DFT results

Q: What does Boltzmann equation in PET-MAD, on a structure that the potential relaxed and DFT didn't give for KLuMg2Zn2S6 (R-3m) (temperature: 300)?
A: The MLIP-BTE fraction of phonon thermal conductivity arising from intermode tunneling at room temperature is 1.71 %, the τ_4ph⁻¹/τ_tot⁻¹ for heat-carrying phonons at room temperature (machine-learned potential, Boltzmann equation) is 7.7 %, the phonon mean free path at 50% cumulative lattice thermal conductivity at room temperature (BTE, machine-learning potential) is 44.9 nm, the phonon thermal conductivity along a at room temperature from the BTE with MLIP force constants is 9.35 W m-1 K-1, the κ_ph,b (300 K, MLIP + BTE) is 9.35 W m-1 K-1 and the phonon thermal conductivity along the c axis at room temperature from the BTE with an ML potential is 2.51 W m-1 K-1.

Q: What does Boltzmann equation in PET-MAD, on a structure that the potential relaxed and DFT didn't give for Cs7TlBaPb7O12 (R3) (temperature: 300)?
A: The MLIP-BTE fraction of phonon thermal conductivity arising from intermode tunneling at room temperature is 25.10 %, the τ_4ph⁻¹/τ_tot⁻¹ for heat-carrying phonons at room temperature (machine-learned potential, Boltzmann equation) is 8.0 %, the phonon mean free path at 50% cumulative lattice thermal conductivity at room temperature (BTE, machine-learning potential) is 25.7 nm, the phonon thermal conductivity along a at room temperature from the BTE with MLIP force constants is 0.81 W m-1 K-1, the κ_ph,b (300 K, MLIP + BTE) is 0.81 W m-1 K-1 and the phonon thermal conductivity along the c axis at room temperature from the BTE with an ML potential is 0.79 W m-1 K-1.

Q: What does Boltzmann equation in PET-MAD, on a structure that the potential relaxed and DFT didn't give for LiYF4 (I4/mcm) (temperature: 300)?
A: The MLIP-BTE fraction of phonon thermal conductivity arising from intermode tunneling at room temperature is 17.00 %, the τ_4ph⁻¹/τ_tot⁻¹ for heat-carrying phonons at room temperature (machine-learned potential, Boltzmann equation) is 13.0 %, the phonon mean free path at 50% cumulative lattice thermal conductivity at room temperature (BTE, machine-learning potential) is 8.6 nm, the phonon thermal conductivity along a at room temperature from the BTE with MLIP force constants is 4.12 W m-1 K-1, the κ_ph,b (300 K, MLIP + BTE) is 4.12 W m-1 K-1 and the phonon thermal conductivity along the c axis at room temperature from the BTE with an ML potential is 2.45 W m-1 K-1.
Experiment gives LiYF4 (I41/a) a thermal conductivity of 7.2 W/(m K) (along c, 300 K). Experiment gives LiYF4 (I41/a) a thermal conductivity of 7.2 W/(m K) (single crystal, in the basal plane).

Task: estimate the Boltzmann equation in PET-MAD, on a structure that the potential relaxed and DFT didn't result for PtSb2 (Pa-3) (temperature: 300).
Answer: MLIP-BTE fraction of phonon thermal conductivity arising from intermode tunneling at room temperature 0.73 %, τ_4ph⁻¹/τ_tot⁻¹ for heat-carrying phonons at room temperature (machine-learned potential, Boltzmann equation) 4.2 %, phonon mean free path at 50% cumulative lattice thermal conductivity at room temperature (BTE, machine-learning potential) 117.2 nm, phonon thermal conductivity along a at room temperature from the BTE with MLIP force constants 14.80 W m-1 K-1, κ_ph,b (300 K, MLIP + BTE) 14.80 W m-1 K-1 and phonon thermal conductivity along the c axis at room temperature from the BTE with an ML potential 14.80 W m-1 K-1
Experimentally, it has a thermal conductivity of 0.4 W/(cm K) (pyrite, single crystal, 300 K, total, 1-5e17 cm-3 active impurities) and a thermal conductivity of 0.4 W/(cm K) (single crystal, 300 K, total, about 25% from carriers).

Q: What does Boltzmann equation in PET-MAD, on a structure that the potential relaxed and DFT didn't give for CaGa2O4 (P2_12_12_1) (temperature: 300)?
A: The MLIP-BTE fraction of phonon thermal conductivity arising from intermode tunneling at room temperature is 15.00 %, the τ_4ph⁻¹/τ_tot⁻¹ for heat-carrying phonons at room temperature (machine-learned potential, Boltzmann equation) is 3.0 %, the phonon mean free path at 50% cumulative lattice thermal conductivity at room temperature (BTE, machine-learning potential) is 27.1 nm, the phonon thermal conductivity along a at room temperature from the BTE with MLIP force constants is 3.82 W m-1 K-1, the κ_ph,b (300 K, MLIP + BTE) is 3.30 W m-1 K-1 and the phonon thermal conductivity along the c axis at room temperature from the BTE with an ML potential is 4.99 W m-1 K-1.